Calculated properties

| formula | space group | system | method | remark | result | measured |
|---|---|---|---|---|---|---|
| YbCuSb (11-20) surface | P63mc, No. 186 | 8.9 Å thin film | rMS-RPBEl | 4f levels left out | ionization potential (IP) 3.29 eV | - |
| Ti3Ni | Pm-3n, No. 223 | - | HSE06 | - | density of states within about 0.4 eV of the Fermi energy 0.850 states/eV per atom | - |
| Ba2PdCuP2 | P-6m2, No. 187 | neutral Pd vacancy (V_Pd), 24-atom supercell | PBEsol | doubtful | density of states within about 0.4 eV of the Fermi energy 0.372 states/eV per atom | - |
| Ag5Pb2O6 | P-31m, No. 162 | N replacing O (N_O), substituted fraction x = 1/12 | r2SCAN | - | unit-cell parameter a 5.942 angstrom; c-axis length 6.437 angstrom; ⟨d⟩ from the doped site to its 4 NNs 2.164 angstrom; relative change in mean atomic volume -0.922 % | - |
| TiMnO4 (0 0 1) surface | P2/c, No. 13 | 7.3 Å thin film | r2SCAN | not the ground state | net magnetization 0.50 μB/atom | - |
| ZrSn4S10 | C2/m, No. 12 | ultrathin sheet, 1 monolayer | r²SCAN+D3(BJ) | - | electron band mass 0.89 m0 | - |
| TaNb3C2 | Pmn21, No. 31 | neutral Nb vacancy (V_Nb) (site 1 of 3), 24-atom supercell | PBEsol | - | density of states within about 0.4 eV of the Fermi energy 0.546 states/eV per atom | - |
| Sc6As3PS2 | C2/m, No. 12 | neutral S antisite on the As site (S_As) (site 1 of 2), 36-atom supercell | SG4 | - | density of states within about 0.4 eV of the Fermi energy 0.330 states/eV per atom | - |
| TiTaC2 | P2/m, No. 10 | W replacing Ti (W_Ti) (site 2 of 2), substituted fraction x = 1/6 | PBEsol | - | substitutional energy 2.02 eV | - |
| Sr2ZnO3 | C2/c | Ga substituting for Zn, 1 in 4 | HSE06 | - | substitutional energy 0.94 eV | - |
| WRuNiSi3 | R3m, No. 160 | - | r²SCAN+rVV10 | - | calculated smallest valence-to-conduction band gap at the same k-point 0.490 eV | - |
| Ir2Co (0 0 1) surface | C2/m, No. 12 | 12.0 Å thin film | optPBE-vdW | doubtful: it includes the strain energy of another functional's geometry | surface energy per unit area 2.80 J/m² | - |
| LaPdAs | P63/mmc | (11-20) surface, 8.7 Å film | PBEsol | - | surface energy per unit area 1.29 J/m² | - |
| AgAl5 | P-3m1 | (10-10) surface, 12.4 Å film | r²SCAN+SOC | - | work function φ 4.33 eV | - |
| LaScPd6 | P4/mmm, No. 123 | neutral La vacancy (V_La), 32-atom supercell | r²SCAN+SOC | - | density of states within about 0.4 eV of the Fermi energy 0.598 states/eV per atom | - |
| Ag8CuIn5 | P3m1, No. 156 | - | r2SCAN | - | density of states within about 0.4 eV of the Fermi energy 0.305 states/eV per atom | - |
| AuAsO3 | C2/m, No. 12 | neutral interstitial F atom (F_i), 30-atom supercell | HSE06 | - | calculated energy gap between occupied and unoccupied states 0.000 eV | - |
| NaO3Cl | P213, No. 198 | - | HSE06 | - | cell volume per atom 14.5 Å^3/atom | volume = 14.05 Å³/atom (diffraction) |
| Cs2TiP2 | Ibam | neutral H interstitial, 30-atom cell | r²SCAN+D3(BJ)-ATM | - | total spin magnetic moment of the cell 1 Bohr magnetons; largest single-site spin moment (m_max) 0.436 Bohr magnetons | - |
| BaZnO2 (1 0 0) surface | Pnma, No. 62 | 6.0 Å thin film | PBEsol+D3(BJ) | - | conduction band minimum below the vacuum level 0.65 eV | - |
| GaBN2 (11-20) surface | P3m1, No. 156 | 5.7 Å thin film | SevenNet-0 (machine-learned potential) | - | surface energy per unit area -0.12 J/m² | - |
| Mn2Al | I4/mmm, No. 139 | - | PET-OMat-S (machine-learned potential) | - | cell volume per atom 11.5 Å^3/atom | - |
| In7AlAs5Sb3 | Pm, No. 6 | neutral In antisite on the As site (In_As) (site 3 of 5), 32-atom supercell | PBEsol | doubtful | total spin magnetic moment of the cell 0.294 Bohr magnetons; largest single-site spin moment (m_max) 0.035 Bohr magnetons | - |
| inverse Heusler Fe2CoGe | - | Al replacing Co (Al_Co), substituted fraction x = 1/8 | PBEsol | - | density of states within about 0.4 eV of the Fermi energy 0.628 states/eV per atom; spin polarization around the Fermi energy -7.05 %; total spin magnetic moment of the cell 39.98 Bohr magnetons; largest single-site spin moment (m_max) 2.668 Bohr magnetons | - |
| Ca2LaN2 (11-20) surface | R-3m, No. 166 | 3.7 Å thin film | PBEsol | - | surface energy per unit area 0.59 J/m² | - |
| chalcopyrite AgGaSe2 | - | Mo replacing Ga (Mo_Ga), substituted fraction x = 1/10 | vdW-DF2 | doubtful: it includes the strain energy of another functional's geometry | substitutional energy 1.70 eV | - |
| Ge11Si5 | Cm, No. 8 | Sb replacing Ge (Sb_Ge) (site 8 of 11), substituted fraction x = 1/33 | HSE06 | - | calculated energy gap between occupied and unoccupied states 0.000 eV | - |
| Sr2Zn3O5 | Immm, No. 71 | - | LDA | - | electron band mass 0.28 m0 | - |
| Y2CuSe (1 0 0) surface | Cmcm, No. 63 | 7.7 Å thin film | vdW-DF3-opt1 | - | work function φ 3.12 eV | - |
| MnFe5PtNi | Amm2, No. 38 | - | r2SCAN | - | density of states within about 0.4 eV of the Fermi energy 0.604 states/eV per atom; spin polarization around the Fermi energy -54.16 %; largest single-site spin moment (m_max) 3.670 Bohr magnetons | - |
| ZnV2O6 (1 1 0) surface | Amm2, No. 38 | 7.4 Å thin film | MACE-MPA-0 (machine-learned potential) | - | surface energy per unit area 0.36 J/m² | - |
| AgCu5Zn4 | P4/mmm | - | PET-OMAD-S (machine-learned potential) | - | cell volume per atom 12.7 Å^3/atom | - |